- PdSi (F-43m), at 12 gigapascals: PBEsol unit-cell edge length a 5.219 angstrom, density ρ 6.285 g cm⁻³, average nearest-neighbor distance ⟨dNN⟩ 2.260 angstrom, average Pd-site bond length (4 nearest neighbors) 2.260 angstrom; vs experimental value: PdSi (Pnma) at ambient pressure: density = 7.69 g/cm³
- VAlSe3 (R32): LAK mean density of states in a window of roughly ±0.2 eV centred on EF 0.306 states/eV per atom, spin polarisation in the vicinity of the Fermi level 98.40 %, maximum spin magnetic moment on a single atom 1.970 Bohr magnetons
- InGaAlN3 (Cmc2_1), at 2.5 gigapascals: PBEsol unit-cell edge length a 3.241 angstrom, unit-cell parameter b 16.99 angstrom, c lattice constant 5.283 angstrom, density ρ 5.787 g cm⁻³, average nearest-neighbor distance ⟨dNN⟩ 1.927 angstrom, shortest Al–X distance (X in the first shell) 1.869 angstrom
- β-FeB (Pnma), non-spin-polarized: PW91 (remark: doubtful: it includes the strain energy of another functional's geometry) energy relative to the ferromagnetically initialized state 114.8 meV per Fe atom
- YGa2AlN4 (P2/m): PET-OMAD-S (machine-learned potential) lowest optical-branch frequency at the BZ center (negative for an imaginary mode) -36.65 cm^-1
- Fe7CoNi6 (P4/mmm), +2.4% [001] uniaxial strain: MEAM (force field) volume per atom 12 Å³ per atom
- Ti2InN (P6_3/mmc): PW91 mean density of states in a window of roughly ±0.2 eV centred on EF 0.570 states/eV per atom
- MoSSe (P-6m2), (0001) in-plane biaxial strain of +1.2%: GFN1-xTB (tight binding) (remark: doubtful: it relaxed to a cell whose proportions differ from the given one's by over 8%) volume per atom 19 Å³ per atom
- Al2TeSe, sheet: PBE average nearest-neighbor distance ⟨dNN⟩ 2.571 angstrom, thickness excluding van der Waals radii 5.018 angstrom, unit-cell edge length a 3.950 angstrom, average Al-site bond length (4 nearest neighbors) 2.587 angstrom
- KBe2BO3F2 (R32), at 20 gigapascals: PBEsol lowest optical-branch frequency at the BZ center (negative for an imaginary mode) 195.3 cm^-1, ε∞ (isotropic average) 2.735, mean long-wavelength refractive index 1.654, birefringence Δn (ne − no) -0.040; vs experimental value: KBe2BO3F2 (R32) at ambient pressure: refractive index = 1.477 (single crystal, at 656.3 nm, in the basal plane), size of the birefringence = 0.08 (single crystal, at 200 nm)
- MnCoPdNi (Pmm2), (010) in-plane biaxial strain of -1%: SevenNet-l3i5 (machine-learned potential) (remark: doubtful: it relaxed to a cell whose proportions differ from the given one's by over 8%) E(ε) − E(0) 0.874 meV/atom, average in-plane stress (tensile positive) -1.212 GPa
- wurtzite AlAs (P63mc): LDA computed direct gap Eg,dir 1.561 eV; vs experimental value: AlAs (F-43m): smallest direct gap = 3.0 eV (approximate)
- YScPb (I4/mmm): PET-OMat-S (machine-learned potential) incompressibility 57 GPa
- cubic Rb2SiF6, +0.5% [001] uniaxial strain: PBE (remark: doubtful) hole eff. mass (directional harmonic avg.) 8.236 m_e
- ordered ZnS0.6Se0.4 (Cm): AM05 computed direct gap Eg,dir 1.980 eV
- orthorhombic CaCl2 (Pnnm), (100) in-plane biaxial strain of +2%: PBEsol ε(0) 7; vs experimental value: unstrained CaCl2 (deformed rutile, Pnnm): static permittivity = 10.5
- CrB-type SrSi, (100) in-plane biaxial strain of +2.4%: LDA computed energy gap 0.0 eV
- K2Ag2SeTe (P4mm), (001) in-plane biaxial strain of +2%: PBEsol E(ε) − E(0) 2.377 meV/atom, average in-plane stress (tensile positive) 0.820 GPa
- MgAgP (P-62m): PET-OMat-S (machine-learned potential) Voigt–Reuss–Hill shear modulus 18.85 GPa, Hill Young's modulus EH 52.39 GPa, elastic modulus C11 117.9 GPa, elastic modulus C12 79.42 GPa, elastic modulus C13 49.73 GPa, elastic modulus C33 122.5 GPa
- ilmenite-type MnGeO3 (R-3), +2.4% biaxial strain in the (0001) plane, other dimensions held: PBEsol average nearest-neighbor distance ⟨dNN⟩ 1.951 angstrom, shortest Ge–X distance (X in the first shell) 1.915 angstrom, maximum distance from Ge to its first-shell neighbors 1.975 angstrom
- Fe3Co3S8 (R-3m): SevenNet-0 (machine-learned potential) Voigt–Reuss–Hill shear modulus 32.90 GPa, Hill Young's modulus EH 90.66 GPa, elastic modulus C11 156.9 GPa, elastic modulus C12 96.02 GPa, elastic modulus C13 109.3 GPa, elastic modulus C33 176.0 GPa
- wurtzite InP (P63mc), +4.5% uniaxial strain along [0001]: revPBE volume per atom 28 Å³ per atom; vs experimental value: unstrained InP (F-43m): volume = 25.41 Å³/atom (diffraction)
- Ga2NAs (R3m): rSCAN mean density of states in a window of roughly ±0.2 eV centred on EF 0.122 states/eV per atom
- PtPdAu6 (P4/mmm), (001) in-plane biaxial strain of +1.2%: PBE volume per atom 17 Å³ per atom